Computed values

1. tetragonal Na4SeS in P4/mmm: derived from HSE06, and from the study of doping limits (r²SCAN+rVV10, against HSE06's band edges) doping-limit window width 3.37 eV
2. hexagonal Dy3Al intermetallic in P6_3/mmc: r2SCAN elongation of the Wulff shape 1.02, flatness of the crystal's equilibrium form 1, area fraction of the dominant facet family in the Wulff shape 46 %, weighted surface energy of the Wulff shape 1.16 J m⁻², 5 nm particle formation energy -0.016 eV per atom, Wadell sphericity of the Wulff polyhedron 0.97
3. tetragonal Ga2SiTe in I-42d, (110) slab: r2SCAN (remark: on (110), nearest to Ga and Si) r²SCAN barrier height E_b for dissociative chemisorption of gaseous H2 0.665 eV, r²SCAN transition state energy for dissociative chemisorption of H2 0.67 eV
4. EuGe2-type BaSi2: r2SCAN total magnetic moment per atom 0.00 μB/atom
5. tetragonal TiCrSbO6 in P4_2nm: HSE06 volume 10.6 Å³/atom
6. wurtzite CdTe: HSE06+D3 total magnetic moment per atom 0.00 μB/atom
7. Ag in Fm-3m, no spin: r²SCAN+rVV10 volume 16.9 Å³/atom [expt.: Ag (Fm-3m): volume = 16.87 Å³/atom (diffraction)]
8. tetragonal HfSrO3, Zn at an interstitial site: the study of a defect (r²SCAN, against HSE06's band edges) defect formation enthalpy at mid-gap E_F under the growth conditions most favourable to the defect 3.06 eV, midgap interstitial formation energy E_form relative to the elemental phase 3.06 eV
9. orthorhombic strontium tungsten oxide SrW2O6 in Pnma: HSE06 volume 13.2 Å³/atom
10. tetragonal barium titanium nitride BaTiN2 in P4/nmm: the study of doping limits (r²SCAN, against HSE06's band edges) n-type doping limit below the conduction band minimum -1.03 eV, lowest Fermi level attainable by p-type doping, referenced to the VBM 0.39 eV
11. 1T-VS2 in P-3m1: r²SCAN+rVV10 ρ 3.62 g/cc, signed distance to the hull of all other phases (positive above) 27 meV/atom, energy of cohesion 4.72 eV per atom, electronic density of states at the Fermi level N(E_F) 0.15 per eV per atom
12. tetragonal LuAg2 intermetallic in I4/mmm: r²SCAN+rVV10 volume 19.7 Å³/atom
13. cubic TaRu3 intermetallic in Pm-3m, dilute Mo solute: r2SCAN solution enthalpy ΔH_sol of molybdenum -0.30 eV, molybdenum solution energy E_sol at saturation -0.01 eV, V(cell with one Mo solute) − V(pristine cell) -2.0 Å3
14. tetragonal Ag2SiP2 in I-42d: HSE06 computed band gap E_g 0.70 eV
15. tetragonal lanthanum copper antimonide La4Cu3Sb8 in I-42m: r2SCAN volume 26.5 Å³/atom
16. tetragonal tantalum zinc boride Ta4ZnB in P4/mcc: r2SCAN ΔH_f -0.35 eV per atom
17. tetragonal ZnSb2O4 in P4_2/mbc: HSE06 computed E_g (direct) 3.57 eV, computed fundamental gap including spin–orbit effects 3.54 eV
18. cubic niobium gallium carbide Nb4Ga2C in Fd-3m: r2SCAN ρ 8.18 g/cc, signed distance to the hull of all other phases (positive above) 54 meV/atom, energy of cohesion 6.06 eV per atom, electronic density of states at the Fermi level N(E_F) 0.32 per eV per atom
19. cubic tantalum aluminum carbide Ta3Al2C in P4_132, (110) slab: r2SCAN fluorine adsorption energy calculated with the r²SCAN functional -2.601 eV
20. orthorhombic lithium niobium oxide LiNb8O14 in Pbam: r2SCAN (remark: the magnetic order is undecided) total magnetic moment per atom 0.04 μB/atom
21. orthorhombic Sn2Cs2ICl5 in Amm2, S incorporated on the Cl sublattice: the study of a defect (r²SCAN+rVV10, against HSE06's band edges) defect formation enthalpy at mid-gap E_F under the growth conditions most favourable to the defect -0.14 eV
22. tetragonal Cu2BaS2, neutral Cu vacancy defect, Cu-rich: r2SCAN E_f 0.22 eV
23. CsAgTe3 in C2/c: r2SCAN ΔH_f -0.49 eV per atom
24. monoclinic CdAg2GeTeS3 in Cm: HSE06 computed band gap E_g 1.12 eV
25. orthorhombic niobium iridium germanide NbIrGe in Pnma: LDA modulus of elasticity in shear 106 GPa, E-modulus 279 GPa
26. PdV47N24 in Cm, (010) surface: r2SCAN surface formation energy 2.89 J m⁻²
27. rock-salt InN in Fm-3m: r²SCANh ΔH_f 0.07 eV per atom [expt.: InN (P63mc): formation enthalpy = -17 kJ/mol]
28. tetragonal Ti3Ni2Zn3 intermetallic in P4/mmm: r2SCAN modulus of elasticity in shear 55 GPa, E-modulus 144 GPa
29. triclinic In8RhP7F48 in P1: r2SCAN modulus of elasticity in shear 4 GPa, E-modulus 11 GPa
30. orthorhombic strontium zinc silicide Sr2ZnSi3 in Fmmm: r2SCAN ρ 3.89 g/cc, signed distance to the hull of all other phases (positive above) -12 meV/atom, energy of cohesion 3.68 eV per atom, electronic density of states at the Fermi level N(E_F) 0.39 per eV per atom
31. rhombohedral MoTeS in R3m: r²SCAN+rVV10 total magnetic moment per atom 0.00 μB/atom
32. triclinic RuSn7Fe8La8Ca8O48 in P1: r²SCAN+U bulk elastic modulus 172 GPa